AuGe$_{2}$ in Fm-3m / MS2 (remark: doubtful: it includes the strain energy of another functional's geometry) / heat of formation 0.06 eV/atom
Sb$_{4}$Se$_{3}$Te$_{3}$ in C2/m, (010) face, 8.3 Å thick / PBEsol / ionization energy 4.82 eV
Zn2SeTe in P3m1, neutral Se interstitial, under +3% of biaxial strain in the (0001) plane, 36-atom cell, from the pure elements / PBEsol / E$_{f}$ 1.26 eV
Al$_{3}$Ga$_{2}$As$_{5}$ in I-4m2, (100) face, 4.1 Å thick / PBE+D3(BJ) / ionization energy 5.40 eV
WMoTe4 in Cm / PBE+D3(BJ) / heat of formation -0.16 eV/atom
TaNbN2 in Imm2, (010) surface, 5.7 Å film / LDA / work function 4.89 eV
MoWC$_{2}$ in P-3m1, (10-10) face, 10.1 Å thick / PBEsol / density of states within about 0.2 eV of the Fermi energy 0.364 states/eV per atom
Ge$_{3}$Si in P3m1, (11-20) face, 7.9-Å-thick slab passivated with hydrogen / HSE06 / EA 3.01 eV
AlTi in P-6m2, (11-20) face, 10.0 Å thick / PBEsol / average nearest-neighbor distance 2.731 angstrom / separation of the film's two opposite outermost atomic planes 8.467 angstrom / minimum nearest-neighbour distance 2.676 angstrom
Mg5ZnO6 in C2/m, (100) surface, 13.6 Å film / PBE / EA 2.75 eV
AlNi, (110) slab, approximately 8 Å thick, with Ti on the outermost Al sites / PBEsol / work function 4.15 eV
Pt$_{2}$Hf$_{2}$S$_{7}$Se in P1 / r²SCAN+D3(BJ) / cell parameter a 3.593 angstrom / b lattice parameter 5.941 angstrom / lattice parameter c 12.08 angstrom
SrCaF$_{4}$ in R-3m / PBE+D3(BJ) / calculated minimum vertical band gap 7.062 eV
CrOCl in Pmmn, freestanding sheet, 3 layers thick / LDA+U / magnetization M 1.00 μB per atom
Sn$_{2}$KCl$_{5}$ in Fmmm, neutral missing chlorine atom (4-fold site), pure-element reservoirs, 32-atom supercell / PBE (remark: doubtful: the cell's symmetry or starting geometry may have kept it from a lower structure) / E$_{f}$ 3.21 eV
WTa$_{4}$C$_{5}$ in Immm / PBE / density of states within about 0.2 eV of the Fermi energy 0.364 states/eV per atom
Ga$_{5}$InAs$_{6}$ in Cm, (010) face, 18.2 Å thick / PBE0@PBE / calculated VBM–CBM gap 1.97 eV
Al$_{5}$Ti$_{2}$ in R-3m / MACE-MPA-0 (machine-learned potential) / heat of formation -0.07 eV/atom
VO2, (100) film, about 11 Å thick, with S for the outermost O / vdW-DF-C09 / density of states within about 0.2 eV of the Fermi energy 0.487 states/eV per atom / spin polarization P close to the Fermi level 70.55 % / maximum atom-resolved spin moment 1.226 Bohr magnetons
wurtzite GaN, (10-10) face, 5.6 Å thick / PBE+D3(BJ) / EA 3.92 eV [experiment: electron affinity 4.06 eV ((10-10) face, scanning tunnelling spectroscopy in vacuum)]
β-Si$_{3}$N$_{4}$, (0001) face, 4.4 Å thick / HSE06@PBE / calculated minimum vertical band gap 2.752 eV [experiment: bulk Si3N4 (cubic spinel, Fd-3m): band gap 4.8 eV (powder, soft X-ray absorption and emission spectroscopy)]
NiPtTe$_{2}$ in P-3m1, neutral antisite tellurium on the platinum sublattice, 36-atom supercell / PBE / avg. 1NN radial relaxation around the defect (+ outward, − inward) 0.138 angstrom / maximum atomic displacement in the host lattice 0.183 angstrom
B2 RuTi in Pm-3m, (110) face, 12.9 Å thick / LDA / density of states within about 0.2 eV of the Fermi energy 0.638 states/eV per atom
ZrNCl in R-3m, freestanding sheet, layer number N = 1 / SevenNet-0+D3(BJ) (machine-learned potential) / heat of formation -1.89 eV/atom
CrKRbCsF$_{6}$ in F-43m, neutral missing rubidium atom, pure-element reservoirs, 40-atom supercell / PBEsol / E$_{f}$ 3.06 eV
SnCu$_{2}$Au in Cmcm, (110) face, 10.0 Å thick / PBEsol / average nearest-neighbor distance 2.593 angstrom / separation of the film's two opposite outermost atomic planes 8.597 angstrom / minimum nearest-neighbour distance 2.469 angstrom
BiSbTe3 in P2/m, sheet, 1 layer / PBE0@PBE / calculated minimum vertical band gap 1.981 eV
Al$_{2}$GaIn$_{3}$As$_{2}$Sb$_{4}$ in C2 / PBEsol / mean atomic volume 23.4 Å³/atom
W2Mo3 in C2/m, (110) surface, 12.6 Å film / PBE / density of states within about 0.2 eV of the Fermi energy 0.801 states/eV per atom
delafossite InCuO$_{2}$, (11-20) face, 5.0 Å thick / MACE-MPA-0 (machine-learned potential) / E$_{surf}$ 0.88 J m⁻²
Hf4Al2CN in P-3m1, neutral N vacancy, 32-atom cell / PBE / density of states within about 0.4 eV of the Fermi energy 0.442 states/eV per atom
VTiO$_{4}$ in P-42$_{1}$m, (100) face, 6.8 Å thick / PBEsol (remark: doubtful) / density of states within about 0.2 eV of the Fermi energy 0.299 states/eV per atom / spin polarization P close to the Fermi level 72.26 %